DFT results

At the r²SCAN+rVV10 level, NaCl-type samarium bismuthide shows a V/N of 32.7 Å3/atom. Experiment gives it a volume of 32.19 Å³/atom (diffraction).
According to r2SCAN meta-GGA, LiSbO3 (lithium antimonate) (Fddd, orthorhombic) has a V/N of 11.6 Å3/atom. When LiSbO3 (Pnna) is measured, the volume is 10.78 Å³/atom (diffraction).
According to DFT (PBE), BaCuAs (P6_3/mmc, hexagonal) has a V/N of 25.5 Å3/atom.
At the PBE0 level, NaCl-type silver fluoride shows a V/N of 15.6 Å3/atom. Measurements on it find a volume of 14.89 Å³/atom (diffraction).
At the r2SCAN meta-GGA level, Na3Cr2H9 (R3, rhombohedral) shows a V/N of 11.2 Å3/atom.
According to r2SCAN meta-GGA, Na2Mn(SO4)F2 (C2/m, monoclinic) has a V/N of 12.5 Å3/atom.
According to DFT-LDA, Lu2Co2AlSi3 (Cm, monoclinic) has a V/N of 14.5 Å3/atom.
According to r²SCAN+rVV10, Rb3TaS4 (Pnma, orthorhombic) has a V/N of 31.5 Å3/atom.
According to r²SCAN+U, ScAlO3 (scandium aluminate) (P6_3/mmc, hexagonal) has a V/N of 10.3 Å3/atom. In experiments on ScAlO3 (Pnma), the volume is 9.30 Å³/atom (293 K, diffraction).
At the r²SCAN+rVV10 level, LiYSe2 (R-3m, rhombohedral) shows a V/N of 22.8 Å3/atom.
At the r²SCAN+rVV10 level, MoSCl (F-43m, cubic) shows a V/N of 19.0 Å3/atom.
At the r²SCAN+D4 level, P2H4S (Cmcm, orthorhombic) shows a V/N of 15.3 Å3/atom.